DFT results

1. Ca₂TiBiSe₆ (space group R-3): r2SCAN density 4.937 g/cm³, mean distance to the nearest neighbour 2.668 Å, lattice constant a 7.279 Å, lattice constant c 17.83 Å, mean distance from the Ca site to its 6 nearest neighbours 2.955 Å
2. CsMg4SbBi2 (space group P4/mmm): PBEsol bulk modulus 22 GPa
3. Ta₁₆Cu₂Au₂AlGa₃ (space group I422), under an applied pressure of 4.5 GPa: r2SCAN lattice constant a 8.892 Å, lattice constant c 10.10 Å, density 15.19 g/cm³, mean distance to the nearest neighbour 2.595 Å, shortest distance from Al to its first shell of neighbours 2.500 Å, longest distance from Al to its first shell of neighbours 2.676 Å
4. Sr4Ag3Sn (space group Pmm2): HSE06 calculated band gap 0.00 eV
5. NpTeO₅, two-dimensional crystal: r2SCAN magnetic moment 0.14 μB per atom
6. Ta₄Ir₅P₅ (space group I-4), under an applied pressure of 2 GPa: r2SCAN-L calculated smallest direct gap 1.114 eV
7. TaCo₃ (space group P6₃/mmc): PBEsol volume 11.5 Å³ per atom; vs experimental value: TaCo3 (Pm-3m): volume 12.36 Å³/atom (diffraction)
8. NaLiPb₂Cl₆ (space group R3): PBEsol electron effective mass 1.34 electron masses